Computed values

| formula | symmetry | case | expt. | theory | remark | result |
|---|---|---|---|---|---|---|
| magnesium cadmium zinc telluride MgCdZn2Te4 | Cm | biaxial ε∥ = +0.75%, (001) plane | - | DFT (LDA) | - | total energy per atom referenced to zero strain 0.684 meV atom⁻¹; average of the two in-plane principal stresses (tension taken as positive) 0.488 GPa |
| magnesium oxide MgO | Fm-3m | biaxial ε∥ = -2.4%, (111) plane | unstrained MgO (rocksalt, Fm-3m): band gap 7.5 eV (approximate value) | GW (G₀W₀@PBE) | - | computed band gap 7.28 eV |
| scheelite-type HfSiO4 | I41/a | - | HfSiO4 (I41/amd): formation enthalpy -2050 kJ/mol (powder, 298 K, drop solution calorimetry) | DFT (PBE) | - | E_f -3.11 eV/atom |
| Hg4TeSe2S | P-42m | - | - | PET-OMat-S+D3(BJ) (machine-learned potential) | - | average volume per atom 30.0 Å³/atom |
| ordered Cd0.5Hg0.5Te | P4/mmm | - | - | DFT (r2SCAN) | - | DOS near EF (about ±0.2 eV) 0.411 states/eV per atom |
| RbLaTiNbO6 | F-43m | - | - | DFT (PBEsol) | - | mass density 6.143 g/cm^3; mean distance to the closest neighbouring atom 2.138 angstrom; cell parameter a 7.930 angstrom; average Rb-site bond length (12 nearest neighbors) 2.804 angstrom |
| NiPt intermetallic | P-6m2 | - | NiPt (disordered, Fm-3m): saturation moment per atom 0.25 μB (disordered, vibrating sample magnetometer) | revPBE | - | net spin moment 0.54 Bohr magnetons per atom |
| ordered W0.2Mo0.8C | Amm2 | - | - | DFT (PBE) | - | DOS near EF (about ±0.2 eV) 0.203 states/eV per atom |
| Mg2AgSn2 | I41/amd | +1.5% biaxial strain in the (100) plane | - | DFT (PBEsol) | - | average volume per atom 23.4 Å³/atom |
| calcium chromium chloride CaCrCl5 | C2/c | opposite spins on successive (001) layers | - | DFT (PBE) | - | net spin moment 0.00 Bohr magnetons per atom |
| KSrVO4 | Pnma | - | - | DFT (PBE) | - | hole effective mass mh* harmonically averaged over directions 2.294 m₀ |
| ordered Na0.8Li0.2F | I4/mmm | biaxial ε∥ = +2%, (001) plane | - | DFT (PBE) | - | lattice strain Δd/d0 of the (001) planes -1.002 % |
| gallium aluminum oxide GaAlO3 | I4/mcm | - | GaAlO3 (alloy, R-3c): band gap 6.45 eV (film, XPS energy-loss onset) | HSEsol | - | computed Eg^dir 1.912 eV |
| PtCo3Si4 | R3 | - | - | MACE-MPA-0 (machine-learned potential) | - | modulus of rigidity (Hill average) 78.92 GPa; VRH Young's modulus 212.3 GPa; C11 337.9 GPa; C12 174.8 GPa; C13 166.8 GPa; C33 368.5 GPa |
| Si5C7 | Cm | +0.5% biaxial strain in the (010) plane | - | DFT (r2SCAN) | - | longest center-to-vertex distance in the Si coordination polyhedron 2.768 angstrom; lattice strain Δd/d0 of the (010) planes -0.041 % |
| Pt3Al intermetallic | Pm-3m | - | Pt3Al (P4/mbm): formation enthalpy -280 kJ/mol, or -0.7255 eV/atom (quoted from the de Boer 1988 and Pretorius 1991 compilations) | DFT (r2SCAN) | doubtful: it includes the strain energy of another functional's geometry | E_f -0.72 eV/atom |